Task: estimate the r²SCAN+rVV10 result for Mg3BiSb [P3m1].
Answer: density ρ 5.02 g/cm3, E_compound − E_competing phases 2 meV/atom and cohesive energy (E_coh) 2.55 eV per atom

Task: estimate the DFT-PBE result for Ba₂H₆Os [No. 225].
Answer: density ρ 5.93 g/cm3, E_compound − E_competing phases -189 meV/atom and cohesive energy (E_coh) 3.40 eV per atom

Q: What does DFT-PBE give for BaLaNaTe₃ [No. 63]?
A: The V/N is 36.9 A^3/atom.

Task: estimate the DFT-PBE result for AsClMnNa₂ [No. 129].
Answer: largest local moment 3.42 Bohr magnetons, volume magnetization μ0M 0.00 T and energy advantage of parallel spin alignment over the best alternative arrangement -411 meV per magnetic atom

Task: estimate the DFT-r2SCAN result for Co₃U [No. 221].
Answer: formation enthalpy -0.07 eV per atom

Task: estimate the r²SCAN+rVV10 result for CaCl₆NaU [No. 143].
Answer: largest local moment 2.74 Bohr magnetons, volume magnetization μ0M 0.00 T and energy advantage of parallel spin alignment over the best alternative arrangement -2.7 meV per magnetic atom

Task: estimate the DFT-PBE result for C₂MnO₅ [No. 43].
Answer: computed minimum direct band gap 2.84 eV

Q: What does DFT-r2SCAN give for Hg₄RbRh [No. 123]?
A: The V/N is 29.9 A^3/atom.

Task: estimate the r²SCAN+rVV10 result for stannous chloride [No. 148].
Answer: net magnetic moment μ 0.00 μB per atom

Q: What does optB86b-vdW give for KSnAs [P63mc]?
A: The density ρ is 4.07 g/cm3 and the E_compound − E_competing phases is 22 meV/atom.

Task: estimate the DFT-r2SCAN result for FeNa₂NiO₄ [No. 13] (remark: the magnetic order is undecided).
Answer: net magnetic moment μ 0.00 μB per atom

Task: estimate the DFT-HSE06 result for Cu₂Li₄Te₃ [No. 139].
Answer: computed minimum direct band gap 2.56 eV

Task: estimate the r²SCAN+U result for AlNa₃Ni₂O₆ [No. 12].
Answer: V/N 9.7 A^3/atom

Task: estimate the DFT-r2SCAN result for K2HgO2 [I4/mmm].
Answer: V/N 21.2 A^3/atom
In the lab, K2HgO2 (I4/mmm) shows a volume of 21.42 Å³/atom (diffraction).

Q: What does DFT-r2SCAN give for yttrium oxyselenide [No. 164]?
A: The density ρ is 5.54 g/cm3 and the E_compound − E_competing phases is -86 meV/atom.

Task: estimate the DFT-r2SCAN result for Co₃Mg₂Ni [No. 194].
Answer: largest local moment 1.77 Bohr magnetons, volume magnetization μ0M 0.75 T, magnitude of the spin polarisation P at the Fermi energy 48 % and energy advantage of parallel spin alignment over the best alternative arrangement 17 meV per magnetic atom

Q: What does r²SCAN+rVV10 give for F₄FeNa₂ [No. 8] (remark: the magnetic order is undecided)?
A: The largest local moment is 3.38 Bohr magnetons, the volume magnetization μ0M is 0.51 T and the energy advantage of parallel spin alignment over the best alternative arrangement is 0.0 meV per magnetic atom.

Task: estimate the r²SCAN+D4 result for GeSb₄Te₄ [No. 164].
Answer: V/N 31.1 A^3/atom

Q: What does PBE force theorem, mean field give for Ir₄Mn₃Rh [No. 65] (transition: Curie)?
A: The TC (MFA, magnetic force theorem) is 1009 K.

Q: What does DFT-r2SCAN give for Li₁₁Pt₅ [No. 221]?
A: The formation enthalpy is -0.46 eV per atom.

Q: What does DFT-r2SCAN give for Lu₅NaS₈ [No. 10]?
A: The formation enthalpy is -2.23 eV per atom.

Task: estimate the DFT-r2SCAN result for PSeU [No. 129].
Answer: energy release (−ΔE) for reaction with water ice 1.14 eV per molecule

Q: What does r²SCAN+rVV10 give for alpha-palladium(II) chloride?
A: The density ρ is 4.37 g/cm3, the E_compound − E_competing phases is 36 meV/atom and the cohesive energy (E_coh) is 3.01 eV per atom.
In the lab, PdCl2 (Pnnm) shows a density of 4 g/cm³ (orthorhombic, 291 K). In the lab, PdCl2 (phase not stated) shows a cohesive energy of 2.83 eV per atom (heats of formation).

Task: estimate the r²SCAN+rVV10 result for LiMnP [No. 62].
Answer: density ρ 3.65 g/cm3, E_compound − E_competing phases 126 meV/atom and cohesive energy (E_coh) 3.51 eV per atom
As measured, LiMnP (LiMnP type, P4/nmm) has a density of 3.05 g/cm³ (measured density).